Calculated properties

| formula | symmetry | system | functional | remark | result | observed |
|---|---|---|---|---|---|---|
| Sr2Mn2OTe2F2 | I4/mmm | -1% uniaxial strain along [110] | r2SCAN | - | lowest optical phonon frequency at Γ (imaginary shown as negative) 69.82 cm^-1 | - |
| hexagonal ZrO | - | - | AM05 | - | density of states within about 0.4 eV of the Fermi energy 0.106 states/eV per atom | - |
| Ag<sub>5</sub>Al | P4/mmm | external pressure of 3 GPa | WC | - | atomic volume 16.0 Å3/atom | - |
| α-HgS | - | - | r2SCAN+D3(BJ) | - | atomic volume 24.1 Å3/atom | volume = 23.55 Å³/atom (diffraction) |
| Ti<sub>2</sub>NbCo<sub>6</sub>Ga<sub>3</sub> | Immm | - | PBEsol | - | atomic volume 12.2 Å3/atom | - |
| WPt<sub>2</sub>Cu | P4/mmm | - | rev-vdW-DF2 | without LO-TO splitting | top zone-centre optical mode 213 cm^-1 | - |
| ZnGa2PbN4 | Pmm2 | - | r2SCAN | - | ΔH<sub>f</sub> -0.07 eV atom⁻¹ | - |
| Pd4Pt4Ag | I4/mmm | - | HSE12s | - | density of states within about 0.4 eV of the Fermi energy 0.789 states/eV per atom; enthalpy of mixing ΔH<sub>mix</sub> from the I4/mmm end members Pt<sub>8</sub>Ag and Pd<sub>8</sub>Ag -23.49 meV atom⁻¹ | - |
| HfZrN2 | P63/mmc | - | PBEsol | - | ΔH<sub>f</sub> -1.94 eV atom⁻¹ | - |
| ordered Hf<sub>0.5</sub>Ti<sub>0.5</sub>Ir | Imma | - | PBEsol | - | density of states within about 0.4 eV of the Fermi energy 0.710 states/eV per atom; modulus of rigidity (Hill average) 65.25 GPa; modulus of elasticity (Hill average) 178.4 GPa; largest normal-mode wavenumber at the simulation cell's Brillouin-zone center 260.2 cm^-1; enthalpy of mixing ΔH<sub>mix</sub> from the Cmmm end members TiIr and HfIr 22.83 meV atom⁻¹; Voigt-Reuss-Hill Poisson ratio ν<sub>VRH</sub> 0.367 | - |
| black P | - | applied [100]–[001] shear of +4.5% | LDA (VWN) | - | density of states within about 0.2 eV of the Fermi energy 0.052 states/eV per atom | - |
| ScGaSe2O6F2 | #6 | - | SevenNet-0 (machine-learned potential) | - | ΔH<sub>f</sub> -1.86 eV atom⁻¹ | - |